orthorhombic HRhTe2 (Pmn2_1, #31) by r2SCAN+D3(BJ) -> calculated band gap 0.0 eV
orthorhombic indium(III) arsenate (InAsO4) (Cmcm, #63) by optB88-vdW -> electron effective mass 0.27 electron masses
Sc4IrAu (P4/mmm), on the lattice of Ti4IrAu by DFT (PBEsol) -> magnetic moment 0.5 μB per atom
tetragonal Cs2TlVSe4 (I-42m, #121) by mBEEF -> formation energy -1.0 eV per atom
HgMg3STe3 (Amm2) by DFT (r2SCAN) (remark: without LO-TO splitting) -> highest zone-center phonon 322 cm⁻¹
tetragonal CdZn3O4 (P-4m2, #115), -1% uniaxial strain parallel to [001] by hybrid DFT (HSE06) -> calculated band gap 1.8 eV; vs lab value: CdZn3O4 (alloy, P63mc): band gap = 2.46 eV (film, near-band-edge luminescence)
cubic MgCu4Al (F-43m, #216) by DFT (PBEsol) -> density of states within about 0.2 eV of the Fermi level 0.462 states/eV per atom
trigonal Mg2CdZn3Te6 (P3m1, #156) by hybrid DFT (HSE06) -> calculated band gap 2.1 eV
tetragonal MgZnO2 (P4/mmm, #123), SL with (m, n) = (1, 1) by evGW@r2SCAN -> calculated band gap 4.7 eV; vs lab value: Mg0.5Zn0.5O (alloy): band gap = 4.5 eV (film, metastable solid solution)
tetragonal zirconium germanate (ZrGeO4) (I4_1/amd, #141), -1% biaxial strain parallel to (001) by optPBE-vdW -> energy relative to the unstrained cell 2.734 meV/atom, mean in-plane stress, positive in tension -3.361 GPa
CaHSCl (P63mc) by DFT (PBEsol) -> static dielectric constant 5
C-type lutetium pyrosilicate, external pressure of 4 GPa by DFT (PBEsol) -> calculated band gap 4.7 eV; vs lab value: Lu2Si2O7 (C2/m) at ambient pressure: optical gap = 7.15 eV (10 K, exciton peak in synchrotron VUV luminescence excitation)
monoclinic AgNCO (P2_1/m, #11) by rVV10 -> formation energy -0.3 eV per atom; vs lab value: formation enthalpy = -88.3 kJ/mol (298.15 K)
tetragonal Zr2TiRh (P4/mmm, #123) by DFT (r2SCAN) -> density of states within about 0.2 eV of the Fermi level 1.232 states/eV per atom, mean Fermi velocity 2.714 10⁵ m/s
orthorhombic Ge2ZrTiO8 (Cmm2, #35), same cell size and shape as Hf2ZrTiO8 by DSH -> calculated smallest direct gap 4.168 eV
tetragonal Ca2Rh (I4/mcm, #140) by DFT (PBEsol) -> resistivity from phonons at 300 K (in the basal plane) 15.58 μΩ cm, resistivity from phonons at 300 K (along c) 11.23 μΩ cm, electron-phonon coupling constant λ 0.221, electrons' mean free path at 300 K 12.18 nm